NiAs-type SnCu (P6₃/mmc, hexagonal), (101̄0) surface, slab thickness = 14.2 Å by r²SCAN -> theoretical band gap 0.00 eV
Cu₆Br₂FI₃ (P31m, trigonal) by LDA -> theoretical band gap 0.00 eV
Te, (100) film, about 11 Å thick, with S for the outermost Te by r2SCAN+D3(BJ)+SOC -> theoretical band gap 0.00 eV
HfZrCN (P3m1, trigonal), (112̄0) surface, slab thickness = 9.6 Å by r²SCAN -> theoretical band gap 0.00 eV
Sb2Se3 (Pnma), sheet, 2 layers by LDA -> theoretical band gap 0.64 eV; vs observed: bulk Sb2Se3 (Pnma): band gap = 1.18 eV (298 K)
VCl₃ (R3̄, rhombohedral), freestanding sheet, thickness of 2 layers by revPBE -> theoretical band gap 0.00 eV; vs observed: VCl3 (R-3): band gap = 2.08 eV (film, 1 layer, 4.3 K, scanning tunnelling spectroscopy)
Ag₂As₂S₃TeSe₂ (Cm, monoclinic) by LDA (remark: doubtful: the gap is so narrow that the bands may be crossed or inverted) -> theoretical band gap 0.04 eV
diamond cubic Si, (001) surface, H-passivated thin film, t = 20.4 Å by PBE -> theoretical band gap 0.88 eV; vs observed: bulk Si (Fd-3m): band gap = 1.11 eV (298 K)